First-principles data

| Formula | Symmetry | System | Method | Volume per atom [Å³/atom] | observed |
|---|---|---|---|---|---|
| monoclinic C6H5N3OS | P2_1 | at 4 GPa | rVV10 | 8.9 | C6H5N3OS (P21) at ambient pressure: volume 10.86 Å³/atom (diffraction) |
| Ag6GeSO8 | I41/amd | - | MS-PBEl | 14.3 | volume 14.42 Å³/atom (diffraction) |
| monoclinic La4Ru4AlGa | C2 | - | DFT-PBEsol | 21.2 | - |
| orthorhombic SnI2 | Pnma | - | rev-vdW-DF2 | 38.9 | - |
| orthorhombic Ta6WMo | Fmmm | - | EAM (force field) | 17.3 | - |
| hexagonal W3Co2Al3 | P-62m | -1.2% biaxial strain in the (11-20) plane | SOGGA | 13.9 | - |
| tetragonal Sn4ZnSe5 | I4 | - | DFT (r2SCAN) | 26.7 | - |
| monoclinic Ca4PtAg | C2/c | +0.8% biaxial strain in the (001) plane | DFT-PBEsol | 29.2 | - |